Computed values

CsCl-type RbF / DFT (r2SCAN) / rubidium p-band centre (occupied states only): -7.81 eV / F p-band minimum minus Rb p-band maximum: 6.40 eV
LiNbO3 in I4/mcm / DFT (r2SCAN) / average volume per atom: 17.3 Å³/atom [observed: LiNbO3 (R3c): volume = 10.63 Å³/atom (293 K, diffraction)]
CaSiB2O6 in C2/c / DFT (PBE) / theoretical direct gap Eg^dir: 5.93 eV
Bi2O2(NO3)(OH) in Cm / optB86b-vdW / crystallographic density Dx: 6.85 g cm⁻³
LiZrCu2P2 in P-3m1, without spin polarization / DFT (r2SCAN) / average volume per atom: 15.2 Å³/atom
Ti2TaO6Br in Cmcm / hybrid DFT (HSE06) / theoretical direct gap Eg^dir: 2.05 eV
K2CuGaP2 in P42/m / hybrid DFT (HSE06) / theoretical Eg: 1.90 eV
BeCo2OF4 in I41/amd / r²SCAN+U / site magnetic moment (max.): 2.60 Bohr magnetons / magnetisation μ0M: 0.00 T / energy of the lowest non-ferromagnetic order relative to the ferromagnetic state: -15 meV per magnetic atom